Calculated properties

r2SCAN meta-GGA gives Sr4NiCo3 (Pmm2) a DOS near EF (about ±0.4 eV) of 0.679 states/eV per atom, a spin polarisation near the Fermi level of -39.99 % and a maximum atom-resolved spin moment of 1.642 μB.
PET-OMat-S (machine-learned potential) gives orthorhombic Sr₂Pd₂Ga (#43) a mean atomic volume of 24.9 A^3/atom.
SevenNet-l3i5 (machine-learned potential) predicts that Lu3AlO (Pm-3m) has a mean atomic volume of 19.4 A^3/atom.
r2SCAN meta-GGA predicts that monoclinic Sr₂Y₂CuAgSeSTe₄ (#8) (2 + 2 superlattice) has a mh* (harmonic average over directions) of 0.411 mₑ.
HSE06 hybrid DFT gives hexagonal AgCu₆In (#187) a computed energy gap of 0.00 eV.
PET-OMAD-S (machine-learned potential) predicts that monoclinic Zn₂SnGeAs₄ (#7) (2 + 2 superlattice) (remark: doubtful: a label or description may not fit the structure that was computed) has a bulk modulus of 61 GPa.
DFT (PBEsol) gives LaYIr2Zn (Pmmn) (2 + 2 superlattice) an E_f of -0.66 eV/atom.
r2SCAN meta-GGA predicts that orthorhombic TaNbN₂ (#25) (1 + 1 superlattice) has an E_f of -1.38 eV/atom.
DFT-LDA gives tetragonal Pt₄CuAuIn₂ (#129) (2 + 2 superlattice) a computed energy gap of 0.00 eV.
DFT (PBEsol) gives orthorhombic Ba₄SeSTe₂ (#25) a computed energy gap of 1.43 eV.
HSE06 hybrid DFT gives Rb2ZrI3Br3 (R-3m) (2 + 2 superlattice) a mean atomic volume of 41.6 A^3/atom.
Measurements on USi2 (I41/amd) find a volume of 18.14 Å³/atom (diffraction). DFT (PBEsol) predicts that ThSi2-type uranium disilicide has a mean atomic volume of 17.3 A^3/atom.